Crystal & Symmetry & Case & Theory & Remark & Result & lab value \\
\hline
MnGaAl3 & R-3m & - & DFT (r2SCAN) & - & formation energy per atom -0.05 eV per atom & - \\
beta-copper tetraborate & - & - & hybrid DFT (HSE06) & - & net spin moment 0.00 Bohr magnetons per atom & - \\
V$_{3}$TiO$_{9}$ & C2/m & - & r²SCAN+U & the magnetic order is undecided & net spin moment 0.08 Bohr magnetons per atom & - \\
NiAs-type manganese monoantimonide(11$\bar{2}$3) slab & P6$_{3}$/mmc & - & DFT (r2SCAN) & - & E$_{vac}$ − E$_{F}$ 4.40 eV & - \\
AlGaZnO$_{4}$ & Imma & - & G0W0 with the Bethe-Salpeter equation (from r²SCAN) & - & lowest direct excitonic transition energy from G₀W₀ and the Bethe–Salpeter equation 5.77 eV; calculated E$_{b}$ of the optical-gap exciton 0.32 eV & - \\
Fe$_{5}$P$_{4}$O$_{16}$ & P$\bar{1}$ & - & r²SCAN+U & the magnetic order is undecided & net spin moment 0.16 Bohr magnetons per atom & - \\
Ga$_{3}$K & I$\bar{4}$m2 & - & DFT (r2SCAN) & - & net spin moment 0.00 Bohr magnetons per atom & - \\
La2CuAu2 & C2/m & - & DFT (r2SCAN) & - & net spin moment 0.00 Bohr magnetons per atom & - \\
BiAgSBr$_{2}$ & Cmcm & - & r²SCAN+rVV10 & - & G 17 GPa; Young modulus 46 GPa & - \\
In$_{2}$LaBr$_{5}$ & Pnma & - & G0W0@HSE06 & - & minimum direct G0W0 band gap (HSE06 starting point) 4.17 eV; minimum direct gap minus fundamental gap (G0W0 on HSE06) 0.00 eV & - \\
Sn$_{3}$MnRb$_{2}$O$_{8}$ & R3m & - & hybrid DFT (HSE06) & - & largest local moment 4.18 Bohr magnetons; saturation magnetisation μ_0M_s 0.00 T; energy change from FM to the most stable non-FM ordering -2 meV per magnetic atom & - \\
CoFe$_{3}$P$_{4}$O$_{16}$ & Pm & - & PBEsol+DMFT at 600 K & - & magnetic-ion share of the DOS at whichever edge of that gap has the smaller share 27 % & - \\
PtCu$_{2}$Y$_{2}$SrBa$_{2}$O$_{10}$ & C2/m & - & GLLB-SC & - & calculated difference between the direct and fundamental band gaps (GLLB-SC) 0.12 eV & - \\
NbCuF$_{6}$(102) slab & P4$_{2}$/mcm & - & r²SCAN+rVV10 & - & ionization energy 5.95 eV & - \\
BaMg6Hg4 & P-6m2 & - & the RPA on formation and cohesion (on r²SCAN's orbitals) & - & RPA cohesive energy 1.37 eV per atom; E$_{f}$ (RPA) -0.32 eV per atom & - \\
SrMn2F6 & P-31m & (11-20) surface & r²SCAN+U & - & surface energy per unit area 0.59 J m⁻² & - \\
Ni$_{5}$GeO$_{10}$B$_{2}$ & Pmc2$_{1}$ & - & r²SCAN+U & the magnetic order is undecided & net spin moment 0.11 Bohr magnetons per atom & - \\
ε-Hf$_{3}$N$_{2}$ & - & - & DFT (r2SCAN) & - & K$_{0}$ 223 GPa & - \\
ordered CdSnAs$_{0.5}$P$_{1.5}$ & C2 & - & DFT (r2SCAN) & - & K$_{0}$ 62 GPa & - \\
AlFeMn & P4/nmm & - & DFT (r2SCAN) & - & K$_{0}$ 107 GPa & - \\
NH$_{10}$Fe$_{3}$S$_{2}$O$_{14}$ & C2 & - & derived from the RPA on the spins' coupling (on r²SCAN+U's orbitals) & - & RPA energy of the ferromagnetic state relative to the most stable antiparallel order 60 meV per magnetic atom & - \\
Ag$_{3}$Pt & Pm$\bar{3}$m & - & the RPA on the volume (on r²SCAN's orbitals) & - & equilibrium volume V$_{0}$ within the random phase approximation (RPA) 16.41 A^3/atom & - \\
CoC$_{5}$H$_{5}$O$_{4}$NS·3H$_{2}$O & P2$_{1}$ & - & r²SCAN+rVV10 & - & G 11 GPa; Young modulus 30 GPa & - \\
orthorhombic potassium magnesium trichloride & - & - & hybrid DFT (HSE06) & - & calculated electronic band gap 6.13 eV & - \\
calcite-type scandium orthoborate & - & - & DFT (r2SCAN) & - & K$_{0}$ 176 GPa & bulk modulus = 166 GPa (synchrotron powder XRD in a diamond anvil cell at room temperature) \\
aluminium arsenate & I$\bar{4}$ & - & AFQMC on cohesion (against r²SCAN) & - & auxiliary-field quantum Monte Carlo correction to the cohesive energy 0.05 eV per atom & - \\
In$_{2}$Ti$_{4}$C & Pnnm & - & DFT (r2SCAN) & - & volume 17.0 A^3/atom & - \\
Sr2Sc2O5 & Ima2 & - & DFT (r2SCAN) & - & formation energy per atom -3.47 eV per atom & - \\
Hf$_{3}$Se$_{4}$(12$\bar{3}$1) slab & P6$_{3}$/m & - & DFT (r2SCAN) & - & E$_{vac}$ − E$_{F}$ 4.16 eV & - \\
Cd$_{3}$Li$_{2}$O$_{4}$ & C2/m & - & hybrid DFT (HSE06) & - & calculated smallest valence-to-conduction band separation at the same k-point 1.94 eV & - \\
PmTl$_{3}$S$_{3}$(001) slab & P2$_{1}$/m & - & r²SCAN+rVV10 & 4f levels left out & ionization energy 4.79 eV & - \\
Cu$_{8}$Co & P$\bar{3}$m1 & - & DFT (r2SCAN) & - & volume 11.4 A^3/atom & - \\